HSE gives Sr₄V₄O₁₁ in No. 6 a volume per atom of 12.4 A^3/atom. r²SCAN gives CuZn2GaS4 in I-42m a volume per atom of 19.1 A^3/atom. In the lab, it shows a volume of 19.03 Å³/atom (299 K, diffraction). diffusion Monte Carlo on cohesion (with LDA's fixed nodes) gives rock-salt LiBr in Fm-3m an E_coh (DMC) of 3.33 eV per atom. When it is measured, the cohesive energy is 622.48 kJ/mol (standard enthalpy of atomisation at 298 K). r²SCAN predicts that the (010) surface of CaLaMgTaO₆ in No. 7 has a VBM depth below vacuum of 6.38 eV. r2SCAN+rVV10 gives the (001) surface of SrSi₇N₁₀ in No. 7 (remark: may be polar) an E_surf of 2.65 J/m^2. r²SCAN predicts that the (401̄) surface of Y₂Cl₃ in No. 12 has an E_surf of 0.14 J/m^2. r²SCAN gives Sc₄SiS₂ in No. 65 a formation energy from the elements of -1.40 eV per atom. r2SCAN+DMFT at 600 K with a fixed double counting, paramagnetic predicts that Ti3Ni4As4 in P-43m (double counting: fixed, bands: r2scan, kelvin: 600) has an instantaneous on-site magnetic moment m_inst (DMFT) of 1.554 μ_B.